First-principles data

PET-MAD-S 1.6+D3(BJ) (machine-learned potential) gives InSe (R3m) (at 1.5 GPa) an atomic volume of 27.9 A^3/atom.

PBE predicts that RbPb2AsBr2 (P-6m2) has an atomic volume of 34.7 A^3/atom.

PET-OMAD-S (machine-learned potential) gives Ti4CoAlN2 (P-6m2) an atomic volume of 12.0 A^3/atom.

rigid-ion Morse (force field) predicts that rutile stannic oxide (-0.75% strain applied along the [001] axis) has an atomic volume of 11.9 A^3/atom. In experiments on unstrained SnO2 (P42/mnm), the volume is 11.92 Å³/atom (diffraction).

r²SCAN gives SnSi3C2Ge2 (Pm) (at 15 GPa) an atomic volume of 14.0 A^3/atom.

PBE gives Ti2CoCu (P4/mmm) an atomic volume of 13.9 A^3/atom.

MACE-MPA-0 (machine-learned potential) predicts that Al5BN6 (P3m1) (at 7.5 GPa) has an atomic volume of 9.6 A^3/atom.

SevenNet-0+D3(BJ) (machine-learned potential) gives Mg2CdZn2O5 (R3m) an atomic volume of 12.9 A^3/atom.